Calculated properties

tetragonal yttrium cobaltite in No. 99, at 6 GPa; PET-OMAD-S (machine-learned potential); volume: 10.0 Å³ per atom
trigonal Nb₃W₂Mo in No. 156, -0.8% axial strain in the [112̄0] direction; PET-OMat-S (machine-learned potential); volume: 17.0 Å³ per atom
tetragonal TiNbRu₂ in No. 123; DFT (PBE); volume: 15.3 Å³ per atom
Sc3AlN4 in I4/mmm; PET-MAD-S 1.6 (machine-learned potential); volume: 10.6 Å³ per atom
monoclinic Sn₃Ge₄SeTe₆ in No. 8, -2% equibiaxial strain in (001); PET-MAD-S 1.6 (machine-learned potential); volume: 29.0 Å³ per atom
orthorhombic ordered GaP₀.₇₅Sb₀.₂₅ in No. 38, +0.5% axial strain in the [100] direction; GFN1-xTB (tight binding); volume: 24.0 Å³ per atom
monoclinic TaNbO₅ in No. 6, +2.4% equibiaxial strain in (001); DFT (PBEsol); volume: 14.2 Å³ per atom
rhombohedral Au₄InBi in No. 146, +1.5% axial strain in the [0001] direction; DFT (PBEsol); volume: 20.2 Å³ per atom
MnP-type nickel monosilicide, at 4 GPa; PET-OMat-S (machine-learned potential); volume: 11.8 Å³ per atom; vs experimental value: NiSi (Pnma) at ambient pressure: volume = 12.15 Å³/atom (diffraction)
Mn2SeTe in P-6m2, +1% biaxial strain in the (11-20) plane; DFT (PBE); volume: 21.3 Å³ per atom
tetragonal In₂ScAlO₆ in No. 87, at 4 GPa; r2SCAN meta-GGA; volume: 10.8 Å³ per atom
rhombohedral GaB₆P₇ in No. 160; r2SCAN meta-GGA; volume: 12.7 Å³ per atom
tetragonal Ni₄Ta₄Ge₇ in No. 139; DFT (PBE); volume: 14.5 Å³ per atom
Ga5Al3N8 in Cm, -1.5% uniaxial strain along [001]; DFT (PBEsol); volume: 10.9 Å³ per atom
rhombohedral hafnium germanate in No. 166; r2SCAN meta-GGA; volume: 25.1 Å³ per atom; vs experimental value: HfGeO4 (I41/a): volume = 10.34 Å³/atom (diffraction)
monoclinic SnGeSiN₄ in No. 6; PET-OMAD-S+D3(BJ) (machine-learned potential); volume: 12.4 Å³ per atom
trigonal NbW₂MoS₈ in No. 156, -1% equibiaxial strain in (0001); GFN1-xTB (tight binding) (remark: doubtful: it relaxed to a cell whose proportions differ from the given one's by over 8%); volume: 16.7 Å³ per atom
Y4Co16B3C in P-6m2; DFT (PBE); volume: 12.3 Å³ per atom
rock-salt SrS in Fm-3m, at 4.5 GPa; r2SCAN meta-GGA; volume: 25.7 Å³ per atom; vs experimental value: SrS (Fm-3m) at ambient pressure: volume = 27.26 Å³/atom (diffraction)
cubic Ga₃Zn in No. 221; DFT (PBEsol); volume: 16.7 Å³ per atom
rhombohedral AuIn₂Sn₂Sb in No. 160; rev-vdW-DF2; volume: 29.1 Å³ per atom
rhombohedral BiSbTe₃ in No. 160, -0.75% axial strain in the [112̄0] direction; PBE+D3(BJ); volume: 32.4 Å³ per atom
rhombohedral PbGe₉ in No. 160; DFT-LDA; volume: 23.9 Å³ per atom
Ti2TaAlRu4 in P4/mmm; PET-OMat-S (machine-learned potential); volume: 14.7 Å³ per atom